DFT results

Q: What does r2SCAN+U give for TaVO4 [Pmm2]?
A: The shear modulus μ is 97 GPa and the Young modulus is 254 GPa.

Task: estimate the r²SCAN result for fluorite-type PtAl2 [Fm-3m].
Answer: shear modulus μ 44 GPa and Young modulus 121 GPa

Q: What does r²SCAN give for Ag₄Cd₇La [I4₁/a]?
A: The shear modulus μ is 16 GPa and the Young modulus is 45 GPa.

Q: What does r2SCAN+rVV10 give for (PH4)Cl·3HF [P1]?
A: The shear modulus μ is 6 GPa and the Young modulus is 15 GPa.

Task: estimate the r²SCAN result for Mg5Ni5Sb [P3m1].
Answer: shear modulus μ 52 GPa and Young modulus 132 GPa

Q: What does r²SCAN give for CrLu₂O₁₂Th₃ [Cm]?
A: The shear modulus μ is 52 GPa and the Young modulus is 135 GPa.

Task: estimate the r²SCAN result for Hg₂Y [P6/mmm].
Answer: shear modulus μ 35 GPa and Young modulus 91 GPa

Q: What does r2SCAN+rVV10 give for Cs₃Ga₂Sb₃ [P6̄2m]?
A: The shear modulus μ is 11 GPa and the Young modulus is 28 GPa.

Q: What does r²SCAN give for YGa2Al2 [I4/mmm]?
A: The shear modulus μ is 21 GPa and the Young modulus is 58 GPa.

Q: What does r²SCAN give for BeCuSe₂ [I4̄2d]?
A: The shear modulus μ is 16 GPa and the Young modulus is 45 GPa.

Q: What does r2SCAN+U give for CdNi₄O₁₆Pd₂Pt₂Zn₃ [C2]?
A: The shear modulus μ is 55 GPa and the Young modulus is 151 GPa.

Task: estimate the r2SCAN+rVV10 result for Bi₄SSe₅ [C2/m].
Answer: shear modulus μ 20 GPa and Young modulus 51 GPa

Q: What does GGA-PBEsol give for NaLi2Y2Zr4N8 [P3m1]?
A: The shear modulus μ is 96 GPa and the Young modulus is 236 GPa.

Task: estimate the r²SCAN result for Fe₂GeV [Fm3̄m].
Answer: shear modulus μ 104 GPa and Young modulus 262 GPa

Q: What does r2SCAN+D4 give for TiV6O17 [C2/m]?
A: The shear modulus μ is 25 GPa and the Young modulus is 61 GPa.

Task: estimate the r²SCAN result for pyrochlore Nd₂O₇Sn₂.
Answer: shear modulus μ 95 GPa and Young modulus 242 GPa

Task: estimate the r²SCAN result for YSiS3 [R-3].
Answer: shear modulus μ 14 GPa and Young modulus 35 GPa

Task: estimate the r²SCAN result for BeTe₄Zn₃ [P4̄3m].
Answer: shear modulus μ 28 GPa and Young modulus 72 GPa

Task: estimate the r2SCAN+U result for LiFe2CrV2O8 [C2221].
Answer: shear modulus μ 68 GPa and Young modulus 181 GPa

Task: estimate the GGA-PBEsol result for HfNb₄Sc [P3̄m1].
Answer: shear modulus μ 36 GPa and Young modulus 100 GPa

Q: What does r2SCAN+rVV10 give for Ba3PdO4 [Pmmm]?
A: The shear modulus μ is 46 GPa and the Young modulus is 120 GPa.

Q: What does r²SCAN give for Al₂Ce₂Dy₆Lu₄O₄₂Pt₃Sn₇ [P3̄m1]?
A: The shear modulus μ is 102 GPa and the Young modulus is 262 GPa.

Task: estimate the r2SCAN+rVV10 result for Be₂GaLiSe₄ [Pc].
Answer: shear modulus μ 34 GPa and Young modulus 86 GPa

Q: What does r²SCAN give for Ta3Ru2 [C2/m]?
A: The shear modulus μ is 98 GPa and the Young modulus is 261 GPa.

Task: estimate the r²SCAN result for Al₃B₈Li [P6/mmm].
Answer: shear modulus μ 132 GPa and Young modulus 321 GPa

Q: What does r2SCAN+rVV10 give for Cs2PbGe [I41cd]?
A: The shear modulus μ is 7 GPa and the Young modulus is 19 GPa.

Q: What does r2SCAN+rVV10 give for Bi₂Sn [P3̄m1]?
A: The shear modulus μ is 22 GPa and the Young modulus is 58 GPa.

In the lab, GeTe (R3m) shows a shear modulus of 20 GPa (resonant ultrasound spectroscopy at room temperature) and a Young's modulus of 50.9 GPa (resonant ultrasound spectroscopy at room temperature).
Q: What does r2SCAN+rVV10 give for GeTe [P6₃mc]?
A: The shear modulus μ is 20 GPa and the Young modulus is 50 GPa.

Q: What does r²SCAN give for NdRhSe₃ [P2₁/m]?
A: The shear modulus μ is 30 GPa and the Young modulus is 79 GPa.

Task: estimate the r2SCAN+U result for O₄WZr [R3̄m].
Answer: shear modulus μ 149 GPa and Young modulus 379 GPa

Q: What does r²SCAN give for Ca2TaN3 [Cmc21]?
A: The shear modulus μ is 41 GPa and the Young modulus is 107 GPa.

Q: What does GGA-PBEsol give for Nb₃O₁₆Sc₄Ta [Pmm2]?
A: The shear modulus μ is 90 GPa and the Young modulus is 235 GPa.